Computed values

DFT (LDA) predicts that RbCuAlN2 (rubidium copper aluminum nitride) (P-4m2) has a density of states within about 0.2 eV of the Fermi energy of 0.354 states/eV per atom, a spin polarization near E_F of 32.97 % and a largest single-site spin moment (m_max) of 0.306 μ_B. DFT-PBEsol gives FePtNi6 intermetallic (Fm-3m) (uniaxial [111] strain of -4.5%) a density of states within about 0.2 eV of the Fermi energy of 1.118 states/eV per atom, a spin polarization near E_F of -66.21 %, a largest single-site spin moment (m_max) of 2.943 μ_B, a total energy per atom referenced to zero strain of 27.72 meV per atom and a uniaxial tensile stress (negative in compression) of -17.79 GPa. LDA (VWN) predicts that HfMoN2 (P-6m2) has a density of states within about 0.2 eV of the Fermi energy of 0.441 states/eV per atom and a ⟨v_F⟩ of 4.769 10⁵ m/s. DFT (LDA) predicts that TiPdSi4 (R-3m) has a density of states within about 0.2 eV of the Fermi energy of 0.308 states/eV per atom. As measured, SnTe (Fm-3m) has a shear modulus of 20.8 GPa (isotropic average of measured elastic constants), a Young's modulus of 51.2 GPa (ultrasonic pulse echo), a Poisson's ratio of 0.267 (isotropic average of measured elastic constants) and a longitudinal speed of sound of 3250 m/s (ultrasonic pulse echo). DFT-r2SCAN predicts that tin monotelluride (P63/mmc) (NiAs-type input structure) has a density of states within about 0.2 eV of the Fermi energy of 0.148 states/eV per atom, a G_Hill of 20.68 GPa, an E_Hill of 52.96 GPa, an energy difference ΔE vs. the rock salt (B1) structure of 62.58 meV per atom, a Poisson's ratio ν_H in the Hill approximation of 0.281 and a longitudinal wave velocity of the polycrystalline aggregate of 3.306 km s⁻¹. DFT-r2SCAN gives Tl3Al intermetallic (P-6m2) (remark: doubtful) a density of states within about 0.2 eV of the Fermi energy of 0.314 states/eV per atom. optB88-vdW predicts that 1T-platinum(IV) selenide ((0001) in-plane biaxial strain of -1.5%) (remark: doubtful: it relaxed to a cell whose proportions differ from the given one's by over 8%) has a density of states within about 0.2 eV of the Fermi energy of 0.131 states/eV per atom, a total energy per atom referenced to zero strain of 4.555 meV per atom and an average in-plane stress (tensile positive) of -2.287 GPa. RPBE predicts that Ca2CuFeO4 (P4/mmm) has a density of states within about 0.2 eV of the Fermi energy of 0.334 states/eV per atom, a spin polarization near E_F of -55.43 % and a largest single-site spin moment (m_max) of 2.964 μ_B. DFT (LDA) gives Mo2PS2 (R-3m) (pressure: 1.5 GPa) a density of states within about 0.2 eV of the Fermi energy of 0.653 states/eV per atom. DFT-PBEsol gives Bi2TiAlO6 (bismuth titanium aluminum oxide) (P4/mmm) (pressure: 1.5 GPa) a density of states within about 0.2 eV of the Fermi energy of 0.276 states/eV per atom. PBE+SOC predicts that a sheet of TaMoS4 (+1% uniaxial strain in its plane, at right angles to a shortest lattice vector) has a density of states within about 0.2 eV of the Fermi energy of 0.446 states/eV per atom. optB88-vdW gives ordered W0.5Mo0.5N (P-6m2) (shear strain of +2.4% between the [1-100] and [0001] directions) a density of states within about 0.2 eV of the Fermi energy of 0.436 states/eV per atom.